Computed values

Measurements on LaOBr (P4/nmm) at ambient pressure find an optical gap of 5.35 eV (powder, diffuse reflectance edge). Within r2SCAN+D3(BJ)-ATM, LaOBr (P4/nmm) (P = 0.5 GPa) is found to have a calculated smallest direct gap of 4.210 eV.

In experiments on unstrained GeS2 (I-42d), the volume is 22.88 Å³/atom (diffraction). Within DFT-PBEsol, GeS2 (I-42d) ((110) plane strained biaxially by +2.4%) is found to have a mean atomic volume of 24.0 Å^3/atom.

Zn2GaPN4 (I-4) was studied in hybrid DFT (HSE06), where its calculated smallest direct gap equals 4.461 eV and its hole eff. mass (directional harmonic avg.) equals 0.965 mₑ.

Within hybrid DFT (HSE06), FeAlH6 (R-3) is found to have a maximum local spin moment of 0.941 μB.

NiAs-type NiSb was studied in DFT-PBEsol, where its softest optical mode frequency at q = 0 (negative if unstable) equals 134.1 cm-1.

MgHg7SSe7 (P3m1) was studied in DFT-PBEsol, where its GH equals 13.95 GPa, its VRH Young's modulus equals 38.38 GPa, its C11 equals 71.42 GPa, its C12 equals 45.44 GPa, its C13 equals 36.67 GPa and its C33 equals 81.31 GPa.

MgZn3S2Se2 (Cmm2) was studied in DFT-PBEsol, where its mean atomic volume equals 21.6 Å^3/atom.

NaCaLaH6 (P3) was studied in HISS, where its calculated smallest direct gap equals 5.058 eV and its hole eff. mass (directional harmonic avg.) equals 1.464 mₑ.

Within DFT-PBEsol, NaLuTe2 (R-3m) is found to have a C33 of 47.20 GPa, a C44 of 19.49 GPa, a highest Γ-point phonon frequency of the simulation cell of 158.5 cm-1, a Poisson's ratio (Voigt–Reuss–Hill average) of 0.242, a longitudinal sound velocity vl (polycrystalline) of 3.098 km s⁻¹ and a vt (polycrystal) of 1.807 km s⁻¹.

Within DFT (r2SCAN), LuSc3N4 (P-43m) is found to have a mass per unit volume of 5.028 g cm⁻³, an average distance from each atom to its closest neighbor of 2.132 angstrom, a cell parameter a of 4.944 angstrom and an average distance from the Lu site to its 4 nearest neighbors of 2.196 angstrom.

MnGaP2O8 (C2) was studied in DFT-PBEsol, where its elastic-constant Debye temperature TD equals 380.1 K.

Al5N2P2Sb (R3m) was studied in DFT (r2SCAN) (remark: without LO-TO splitting), where its maximum zone-center phonon frequency (no LO-TO splitting) equals 721 cm-1.

Within GAM, ScIrCoIn (F-43m) (remark: without LO-TO splitting) is found to have a maximum zone-center phonon frequency (no LO-TO splitting) of 262 cm-1.

Within BEEF-vdW, ZrNi3Si2 (P6/mmm) is found to have a mean atomic volume of 13.3 Å^3/atom.

GaAl4N5 (I4/m) (at 8 GPa) was studied in DFT (r2SCAN), where its mean atomic volume equals 8.2 Å^3/atom.

Y6MoO12 (R-3) was studied in DFT (LDA) (remark: doubtful), where its electron band mass equals 3.22 mₑ.

InGaN2 (P3m1) (uniaxial strain ε = -1% along [0001]) was studied in DFT (r2SCAN), where its strain energy equals 1.299 meV atom⁻¹ and its axial stress under uniaxial loading (tensile positive) equals -2.724 GPa.

GeSnS3Se (Pm) was studied in MS0 (remark: doubtful: it includes the strain energy of another functional's geometry), where its formation energy per atom equals -0.25 eV per atom.

AlAsO4 (P3121) ((0001) in-plane biaxial strain of +1.5%, no out-of-plane cell relaxation) was studied in PET-OMat-S (machine-learned potential) (remark: without LO-TO splitting), where its maximum zone-center phonon frequency (no LO-TO splitting) equals 987 cm-1.

PdPt2Sb2 (R-3m) (+2% uniaxial strain along [1-100], other dimensions held) was studied in r2SCAN-L, where its D(E) averaged from about 0.2 eV below to about 0.2 eV above EF equals 0.385 states/eV per atom.

Within HSEsol, Ta2Cr3Mn (R-3m) is found to have a mean atomic volume of 13.0 Å^3/atom.

Within vdW-DF-cx, TaTiVN3 (P3) is found to have a D(E) averaged from about 0.4 eV below to about 0.4 eV above EF of 0.305 states/eV per atom.

Within DFT (LDA), BaPdBiO6 (P312) is found to have a mean atomic volume of 15.6 Å^3/atom.

Within DFT (r2SCAN), Ti6Nb2Pd3Pt (I4mm) is found to have a D(E) averaged from about 0.4 eV below to about 0.4 eV above EF of 1.128 states/eV per atom and a highest Γ-point phonon frequency of the simulation cell of 279.7 cm-1.